DFT results

When ZnAg3 (#65) is calculated with PET-OMat-S (machine-learned potential) (remark: without LO-TO splitting), the top zone-centre optical mode is 180 cm-1. We ran LDA on Ga2AlAs3 (P3m1) (remark: without LO-TO splitting) and found that its top zone-centre optical mode is 372 cm-1. When MgCd2O3 (P-3m1) (+2% biaxial strain in the (0001) plane) is calculated with MACE-MPA-0 (machine-learned potential) (remark: without LO-TO splitting), the top zone-centre optical mode is 477 cm-1. We ran MACE-MPA-0 (machine-learned potential) on ScNiAs (#216) (remark: without LO-TO splitting) and found that its top zone-centre optical mode is 259 cm-1. We ran PET-OMat-S (machine-learned potential) on Sb2AlP3 (P-3m1) (remark: without LO-TO splitting) and found that its top zone-centre optical mode is 270 cm-1. We ran MACE-MPA-0 (machine-learned potential) on Pb4CdSnTe6 (#164) (remark: without LO-TO splitting) and found that its top zone-centre optical mode is 137 cm-1. When ScGe2SbS5 (#156) is calculated with rVV10 (remark: without LO-TO splitting), the top zone-centre optical mode is 313 cm-1. We ran PBEsol on CdBe3Te4 (#8) (remark: without LO-TO splitting) and found that its top zone-centre optical mode is 485 cm-1. When GeSi3 (P-4m2) (-1.5% biaxial strain in the (001) plane) is calculated with PET-OMat-S (machine-learned potential) (remark: without LO-TO splitting), the top zone-centre optical mode is 489 cm-1. Measurements on Si0.75Ge0.25 (diamond-type random alloy, Fd-3m) find a highest zone-centre phonon of 502 cm⁻¹ (film, 300 K, Raman scattering). We ran PBEsol on Y2Ti2O5S2 (I4/mmm) (at 8 GPa) (remark: without LO-TO splitting) and found that its top zone-centre optical mode is 931 cm-1. When BaAl2TiO6 (#155) is calculated with rigid-ion Morse (force field) (remark: without LO-TO splitting), the top zone-centre optical mode is 847 cm-1. When ZrSSe (#156) is calculated with PBE+D3(BJ) (remark: without LO-TO splitting), the top zone-centre optical mode is 310 cm-1. When CoCu3 (Cmmm) is calculated with EAM (force field) (remark: without LO-TO splitting), the top zone-centre optical mode is 267 cm-1. We ran PBEsol on SnGe4SiN8 (#160) (remark: without LO-TO splitting) and found that its top zone-centre optical mode is 902 cm-1. When Hg2Mn4Se5Te (#156) is calculated with SevenNet-l3i5 (machine-learned potential) (remark: without LO-TO splitting), the top zone-centre optical mode is 184 cm-1. We ran MACE-MPA-0 (machine-learned potential) on NbSiC2 (#156) (remark: without LO-TO splitting) and found that its top zone-centre optical mode is 528 cm-1. We ran AM05 on hafnium zirconate (HfZrO4) (#115) (at 12 gigapascals) (remark: without LO-TO splitting) and found that its top zone-centre optical mode is 703 cm-1. When InCrF4 (#215) is calculated with MACE-MPA-0 (machine-learned potential) (remark: without LO-TO splitting), the top zone-centre optical mode is 510 cm-1. When AlGaAs2 (P3m1) is calculated with PBEsol (remark: without LO-TO splitting), the top zone-centre optical mode is 354 cm-1. We ran LDA on CdI2-type stannic selenide (at 4 gigapascals) (remark: without LO-TO splitting) and found that its top zone-centre optical mode is 242 cm-1. When Ca2ZrSnO6 (I4/m) is calculated with SevenNet-0 (machine-learned potential) (remark: without LO-TO splitting), the top zone-centre optical mode is 774 cm-1. We ran rev-vdW-DF2 on L10 AuCu (P4/mmm) (remark: without LO-TO splitting) and found that its top zone-centre optical mode is 204 cm-1. We ran MACE-MPA-0 (machine-learned potential) on NiSc (#221) ((001) in-plane biaxial strain of +1.5%) (remark: without LO-TO splitting) and found that its top zone-centre optical mode is 165 cm-1. When Ta3VO10 (#6) ((100) in-plane biaxial strain of -0.75%) is calculated with PBEsol (remark: without LO-TO splitting), the top zone-centre optical mode is 1006 cm-1. We ran PBE on an ultrathin sheet of WSeTe (ε_biax = +3% in plane) (remark: without LO-TO splitting) and found that its top zone-centre optical mode is 264 cm-1. We ran PET-OMAD-S (machine-learned potential) on half-Heusler MgAuSn (remark: without LO-TO splitting) and found that its top zone-centre optical mode is 212 cm-1. When In3ScN4 (#156) is calculated with SevenNet-0 (machine-learned potential) (remark: without LO-TO splitting), the top zone-centre optical mode is 565 cm-1. We ran GFN1-xTB (tight binding) on SnGe (#51) (remark: without LO-TO splitting) and found that its top zone-centre optical mode is 227 cm-1. When Rb2KNbO8 (I-42m) is calculated with PBEsol (remark: without LO-TO splitting), the top zone-centre optical mode is 912 cm-1. We ran LDA on sphalerite-type cadmium(II) telluride (+1.5% biaxial (001) strain at constant perpendicular cell length) (remark: without LO-TO splitting) and found that its top zone-centre optical mode is 144 cm-1. Experiment gives unstrained CdTe (F-43m) a highest zone-centre phonon of 141 cm⁻¹ (Raman scattering). We ran PET-OMat-S (machine-learned potential) on Hf3Nb3C2N4 (#12) (remark: without LO-TO splitting) and found that its top zone-centre optical mode is 626 cm-1. When In2GaAlS6 (R3) is calculated with PBEsol (remark: without LO-TO splitting), the top zone-centre optical mode is 361 cm-1.